{"formula": "cubic Cr3GaP", "sg": "Pm-3m", "xc": "DFT (LDA)", "frequency of the lowest Γ-point optical mode (negative values denote imaginary frequencies) [cm-1]": -65.90}
{"formula": "orthorhombic InCuSn2", "sg": "Pmma", "case": "on the lattice of AuCuSn2", "xc": "DFT-PBEsol", "density of electronic states g(E) within roughly 0.2 eV on either side of the Fermi level [states/eV per atom]": 0.394}
{"formula": "chalcopyrite AgGaSe2", "sg": "I-42d", "xc": "DFT-PBE", "ΔHf [eV atom⁻¹]": -0.45, "experiment": "formation enthalpy -239.4 kJ/mol (298 K, EMF)"}
{"formula": "orthorhombic W3N8", "sg": "Cmmm", "case": "+0.5% biaxial strain in the (100) plane", "xc": "SCAN", "density of electronic states g(E) within roughly 0.4 eV on either side of the Fermi level [states/eV per atom]": 0.758}
{"formula": "monoclinic ordered Ga0.25Al0.75N", "sg": "Pm", "case": "+1.5% biaxial strain in the (001) plane", "xc": "DFT-PBEsol", "maximum first-shell Ga–neighbour separation r_max [Å]": 1.976, "perpendicular strain ε⊥ along the (001) normal [%]": -0.930}
{"formula": "hexagonal NbCrSe2", "sg": "P-6m2", "case": "+1% biaxial strain in the (10-10) plane", "xc": "RPBE", "remark": "not the ground state", "calculated energy band gap [eV]": 0.00}
{"formula": "ε-Cu3Sn", "sg": "Pmmn", "xc": "SevenNet-0 (machine-learned potential)", "V/N [Å3/atom]": 14.5, "experiment": "volume 14.05 Å³/atom (diffraction)"}
{"formula": "rhombohedral ordered InSe0.5S0.5", "sg": "R3m", "xc": "r2SCAN+D3(BJ)", "V/N [Å3/atom]": 28.0}
{"formula": "rhombohedral Hf2ZrS6", "sg": "R-3", "case": "+2% biaxial strain in the (0001) plane, other dimensions held", "xc": "vdW-DF-cx", "calculated minimum direct energy gap [eV]": 1.475}
{"formula": "ordered ZrSe1.5S0.5", "case": "2D sheet, on the lattice of Pt2Se3S", "xc": "DFT-PBEsol", "mean nearest-neighbour (NN) spacing [Å]": 2.611, "thickness d from the bottommost to the topmost atom [Å]": 3.257, "mean distance between the zirconium site and the 6 closest atoms [Å]": 2.634}
{"formula": "tetragonal Sr2TiOsS6", "sg": "I4/m", "xc": "DFT-PBE", "density of electronic states g(E) within roughly 0.2 eV on either side of the Fermi level [states/eV per atom]": 0.648}
{"formula": "rhombohedral TiSiC2", "sg": "R3m", "xc": "rSCAN", "calculated energy band gap [eV]": 1.53}
{"formula": "half-Heusler LiAuSb", "xc": "DFT-PBE", "density of electronic states g(E) within roughly 0.4 eV on either side of the Fermi level [states/eV per atom]": 0.379}
{"formula": "rhombohedral Ga2Al2SbAs3", "sg": "R3m", "case": "+1.5% biaxial strain in the (11-20) plane", "xc": "HSE06@PBE", "calculated minimum direct energy gap [eV]": 0.833}
{"formula": "rhombohedral antimony", "case": "+2% biaxial strain in the (0001) plane", "xc": "MACE-MPA-0 (machine-learned potential)", "frequency of the lowest Γ-point optical mode (negative values denote imaginary frequencies) [cm-1]": 115.0}
{"formula": "cubic PtMnSi", "sg": "F-43m", "xc": "DFT-PBE", "elastic tensor component C12 [GPa]": 127.2, "elastic tensor component C44 [GPa]": 38.88, "highest spin moment of any atom [μB]": 3.245, "Voigt-Reuss-Hill Poisson ratio ν_VRH": 0.403, "polycrystalline P-wave velocity [km s⁻¹]": 4.343, "polycrystalline transverse sound velocity [km s⁻¹]": 1.748}
{"formula": "bismuth-IV", "case": "+0.5% biaxial strain in the (001) plane", "xc": "PET-OMat-S (machine-learned potential)", "energy difference ΔE with respect to the unstrained lattice [meV atom⁻¹]": 0.268, "mean in-plane stress σ∥ (positive = tensile) [GPa]": 0.260}
{"formula": "ZrSeTe", "case": "2D sheet, on the lattice of MoSeTe", "xc": "DFT-PBE", "density of electronic states g(E) within roughly 0.2 eV on either side of the Fermi level [states/eV per atom]": 1.035}
{"formula": "molybdenum disulfide", "case": "2D sheet, +2.4% biaxial strain in its plane", "xc": "GFN1-xTB (tight binding)", "energy difference ΔE with respect to the unstrained lattice [meV atom⁻¹]": 11.71, "average in-plane stress (tensile positive) [N/m]": 2.405}
{"formula": "monoclinic SrSnF4", "sg": "P2_1", "xc": "DFT-PBE", "remark": "doubtful", "me* [m_0]": 1.01}
{"formula": "WTiC2", "sg": "Pmm2", "xc": "DFT-PBEsol", "D_calc [g cm⁻³]": 10.18, "mean nearest-neighbour (NN) spacing [Å]": 2.166, "cell length a [Å]": 2.781, "b-axis lattice constant [Å]": 2.929, "c lattice constant [Å]": 5.124, "mean distance between the titanium site and the 6 closest atoms [Å]": 2.221}
{"formula": "InAl3P2As2", "sg": "R3m", "case": "at 2 GPa", "xc": "DFT-PBEsol", "calculated energy band gap [eV]": 1.21}
{"formula": "β′-AgZn", "sg": "Pm-3m", "case": "+1% uniaxial strain along [111], other dimensions held", "xc": "DFT-PBE", "density of electronic states g(E) within roughly 0.2 eV on either side of the Fermi level [states/eV per atom]": 0.252, "⟨vF⟩ [10⁵ m/s]": 14.01, "energy difference ΔE with respect to the unstrained lattice [meV atom⁻¹]": 0.546, "σ_uniaxial (tensile > 0) [GPa]": 1.437}
{"formula": "SnGeS2Se2", "case": "2D sheet", "xc": "HSE06@PBE", "electron affinity [eV]": 5.42}
{"formula": "monoclinic Ga5AlN6", "sg": "Cm", "case": "-1.2% uniaxial strain along [010]", "xc": "DFT-PBE", "hole conductivity effective mass (directional harmonic mean) [m_0]": 0.481, "energy difference ΔE with respect to the unstrained lattice [meV atom⁻¹]": 1.569, "σ_uniaxial (tensile > 0) [GPa]": -3.495}
{"formula": "tetragonal zirconium oxysulfide", "sg": "I-4m2", "xc": "DFT-PBEsol", "remark": "without LO-TO splitting", "highest Γ-point phonon frequency [cm-1]": 501}
{"formula": "W3Mo", "sg": "P2/m", "xc": "EAM (force field)", "V/N [Å3/atom]": 15.9}
{"formula": "hexagonal Co2Pt2PbGe", "sg": "P-6m2", "xc": "DFT-PBEsol", "ΔHf [eV atom⁻¹]": 0.19}
{"formula": "orthorhombic HfNbTi2O8", "sg": "Pmmm", "case": "-2.4% biaxial strain in the (001) plane", "xc": "DFT-r2SCAN", "cell length a [Å]": 2.989, "b-axis lattice constant [Å]": 6.461, "c lattice constant [Å]": 6.785, "D_calc [g cm⁻³]": 6.274, "mean nearest-neighbour (NN) spacing [Å]": 1.966, "d_min(O–first shell) [Å]": 1.903}
{"formula": "orthorhombic RhCo11", "sg": "Pmm2", "case": "+3% biaxial strain in the (100) plane", "xc": "DFT-PBEsol", "magnetic moment [μB/atom]": 1.53}
{"formula": "trigonal Pb2CdTe3", "sg": "P-3m1", "xc": "RPBE", "K0 [GPa]": 38}
{"formula": "tetragonal Cu2In5", "sg": "I4/mmm", "case": "at 8 GPa", "xc": "vdW-DF-cx", "density of electronic states g(E) within roughly 0.2 eV on either side of the Fermi level [states/eV per atom]": 0.370}